Computed values

Li2V2P3O12 (P21/c) by HSE06 -> theoretical smallest direct gap 1.66 eV
AgSnF5 (C2/c) by r2SCAN -> theoretical smallest direct gap 1.84 eV, theoretical energy gap including spin-orbit interaction 1.76 eV
In2CaBa2P4 (C2/m) by HSE06 -> theoretical smallest direct gap 1.15 eV, theoretical energy gap including spin-orbit interaction 1.14 eV
C14H11ClN2O4S (P21) by HSE06 -> theoretical smallest direct gap 4.40 eV, theoretical energy gap including spin-orbit interaction 4.38 eV
RhAgBaF6 (P312) by r2SCAN -> theoretical smallest direct gap 2.62 eV
NpRb2Cl2F4 (C2/m) by HSE06 -> theoretical smallest direct gap 4.09 eV
wolframite-type ScNbO4 (P2/c) by HSE06 -> theoretical smallest direct gap 5.17 eV, theoretical energy gap including spin-orbit interaction 5.13 eV [expt.: band gap 4.8 eV (monoclinic wolframite-type, powder, UV-vis diffuse reflectance), optical gap 4.8 eV (from a fit with excitons, not a Tauc plot, at room temperature, by diffuse reflectance, on a powder)]
Ca2TeSe (P4/mmm) by HSE06 -> theoretical smallest direct gap 2.53 eV, theoretical energy gap including spin-orbit interaction 2.28 eV, theoretical lowest direct bandgap including spin-orbit interaction 2.28 eV
ZnRb2P2Se6 (P-1) by r²SCAN+rVV10 -> theoretical smallest direct gap 2.19 eV
2H-MnBaO3 (P63/mmc) by GW (G0W0 from r²SCAN) -> theoretical smallest direct gap 4.15 eV, theoretical energy gap including spin-orbit interaction 3.93 eV, quasiparticle weight at the valence band maximum 0.72, quasiparticle weight at the conduction band minimum 0.72
CoNa2TeO6 (Cc) by HSE06 -> theoretical smallest direct gap 3.22 eV, theoretical energy gap including spin-orbit interaction 3.21 eV
GaMnBa2Se5 (Cmc21) by HSE06 -> theoretical smallest direct gap 0.20 eV
CsRbIn2I8 (R-3) by HSE06 -> theoretical smallest direct gap 3.46 eV, theoretical energy gap including spin-orbit interaction 3.14 eV, theoretical lowest direct bandgap including spin-orbit interaction 3.14 eV
PtH2Br4 (P-1) by HSE06 -> theoretical smallest direct gap 2.91 eV, theoretical energy gap including spin-orbit interaction 2.64 eV, theoretical lowest direct bandgap including spin-orbit interaction 2.81 eV
PuLaBa2O6 (P21/c) by HSE06 -> theoretical smallest direct gap 3.24 eV
MnTlRbBr4 (P21/m) by HSE06 -> theoretical smallest direct gap 4.66 eV, theoretical energy gap including spin-orbit interaction 4.31 eV
In2Zn2S5 (R3m) by HSE06 -> theoretical smallest direct gap 0.86 eV, theoretical energy gap including spin-orbit interaction 0.84 eV [expt.: band gap 2.62 eV (IIIa, 300 K, direct, E perpendicular to c, reflection), band gap 2.65 eV (IIIa, 77 K, direct, E perpendicular to c, reflection)]
Pb2BO3F (P63/m) by HSE06 -> theoretical smallest direct gap 4.43 eV, theoretical energy gap including spin-orbit interaction 4.22 eV, theoretical lowest direct bandgap including spin-orbit interaction 4.22 eV
Zn2HgTl3F9 (P-3m1) by HSE06 -> theoretical smallest direct gap 4.47 eV, theoretical energy gap including spin-orbit interaction 4.33 eV, theoretical lowest direct bandgap including spin-orbit interaction 4.40 eV
C26H6F4N4S4 (P-1) by r²SCAN+rVV10 -> theoretical smallest direct gap 0.44 eV
AuMnKS2 (Cmme) by HSE06 -> theoretical smallest direct gap 2.45 eV, theoretical energy gap including spin-orbit interaction 2.29 eV
C10H6Cl6CoN2 (P-4b2) by HSE06 -> theoretical smallest direct gap 3.99 eV
MgKP (P4/nmm) by HSE06 -> theoretical smallest direct gap 2.54 eV, theoretical energy gap including spin-orbit interaction 2.49 eV
InScS2 (R3m) by GW (G0W0 from r²SCAN) -> theoretical smallest direct gap 2.62 eV, quasiparticle weight at the valence band maximum 0.76, quasiparticle weight at the conduction band minimum 0.76, theoretical energy gap including spin-orbit interaction 1.26 eV, theoretical lowest direct bandgap including spin-orbit interaction 2.61 eV